{"compound": "magnetite (Fe3O4)", "space_group": "Fd-3m", "method": "revPBE+D3", "remark": "D3 may have made this false", "bulk modulus [GPa]": 171, "measured": "bulk modulus = 181 GPa (cubic inverse spinel, 300 K, X-ray diffraction in diamond anvil cell)"}
{"compound": "forsterite (magnesium orthosilicate)", "space_group": "Pnma, no. 62", "method": "DFT (r2SCAN)", "cohesive energy [eV per atom]": 5.86}
{"compound": "scheelite-type lithium gadolinium fluoride", "method": "DFT (PBE)", "spin moment of Gd [μB]": 6.83}
{"compound": "monoclinic Bi3 Cl1 O4", "space_group": "C2/c, no. 15", "method": "HSE06+D3", "theoretical band gap [eV]": 3.6, "measured": "optical gap = 2.79 eV (powder, indirect)"}
{"compound": "monoclinic K1 S4 Si1 Yb1", "space_group": "P21, no. 4", "method": "BEEF-vdW", "formation energy [eV per atom]": -1.3}
{"compound": "orthorhombic rubidium titanyl phosphate", "space_group": "Pna21, no. 33", "method": "RPBE", "theoretical least direct gap [eV]": 3.03, "measured": "optical gap = 3.35 eV (along b, polarized transmission)"}
{"compound": "cubic silver molybdate", "method": "vdW-DF-cx", "volume [Å³ per atom]": 14, "measured": "volume = 14.45 Å³/atom (298 K, diffraction)"}
{"compound": "inverse spinel magnesium ferrite", "space_group": "Imma, no. 74", "system": "after r2SCAN+U structural relaxation", "method": "r2SCAN+U with independent particles and HSE06's gap, where absorption reaches 1 per μm", "remark": "by direct transitions alone, 0.58 eV above the indirect gap", "theoretical optical gap [eV]": 3.31}
{"compound": "trigonal Mn4 Nb2 O9", "space_group": "P-3c1, no. 165", "method": "PBE+U", "electronic permittivity": 5.05}
{"compound": "dolomite calcium magnesium carbonate", "space_group": "R-3, no. 148", "method": "r2SCAN+rVV10", "static dielectric constant": 7, "measured": "static permittivity = 7.7 (dolomite, mineral, radio to microwave frequency)"}
{"compound": "trigonal As2 Mn2 Sr1", "space_group": "P-3m1, no. 164", "method": "HSEsol", "formation energy [eV per atom]": -1.0}
{"compound": "tetragonal I4 S1 Tl6", "space_group": "P4/mnc, no. 128", "system": "geometry from r2SCAN plus rVV10 nonlocal correlation", "method": "hybrid DFT (HSE06)", "theoretical least direct gap [eV]": 2.01, "measured": "band gap = 2.04 eV"}
{"compound": "A15 Nb3Ir", "method": "MS2", "volume [Å³ per atom]": 17, "measured": "volume = 16.92 Å³/atom (diffraction)"}
{"compound": "orthorhombic Gd1 Pd1", "space_group": "Cmcm, no. 63", "method": "PBE0", "lattice constant a [Å]": 3.782, "lattice constant b [Å]": 10.637, "lattice constant c [Å]": 4.614, "measured": "a = 3.736, b = 10.55, c = 4.548 Å (diffraction, on the paper's own axes)"}
{"compound": "apatite calcium fluoride phosphate", "method": "B3LYP", "lattice constant a [Å]": 9.506, "lattice constant c [Å]": 6.886, "measured": "a = 9.367, c = 6.884 Å (fluorapatite, X-ray diffraction)"}
{"compound": "C11b Hf2Cu", "method": "r2SCAN+D4", "formation energy [eV per atom]": -0.1}
{"compound": "3C-silver", "method": "revTPSS", "volume [Å³ per atom]": 17, "measured": "volume = 16.87 Å³/atom (diffraction)"}
{"compound": "rock-salt NaBr", "space_group": "Fm-3m", "method": "optB88-vdW", "elastic constant C33 [GPa]": 49.1, "elastic constant C44 [GPa]": 10.4, "elastic constant C66 [GPa]": 10.4, "measured": "C44 = 10.15 GPa (single crystal, 298 K)"}
{"compound": "monoclinic lead sesquioxide", "space_group": "P21/c, no. 14", "system": "structure relaxed at the r²SCAN level", "method": "hybrid DFT (HSE06)", "theoretical least direct gap [eV]": 2.17}
{"compound": "EuMnO3", "space_group": "Pnma", "method": "DFT (PBE)", "volume [Å³ per atom]": 11, "measured": "volume = 11.67 Å³/atom (diffraction)"}
{"compound": "orthorhombic nickel(II) sulfate", "space_group": "Cmcm, no. 63", "method": "optB86b-vdW", "spin moment of Ni [μB]": 1.57, "measured": "ordered moment = 2.1 μB (orthorhombic, for Ni, 4.2 K)"}
{"compound": "orthorhombic gadolinium orthoferrite", "space_group": "Pnma, no. 62", "method": "vdW-DF2, under hydrostatic pressure", "bulk modulus [GPa]": 105, "measured": "bulk modulus = 182 GPa (GdFeO3-type perovskite, isothermal, from high-pressure compression)"}
{"compound": "rhombohedral rubidium chlorate", "space_group": "R3m, no. 160", "method": "r2SCANh", "theoretical band gap [eV]": 6.7}
{"compound": "rocksalt silver bromide", "space_group": "Fm-3m, no. 225", "method": "SCAN", "lattice constant a [Å]": 5.768, "measured": "a = 5.77 Å (fcc)"}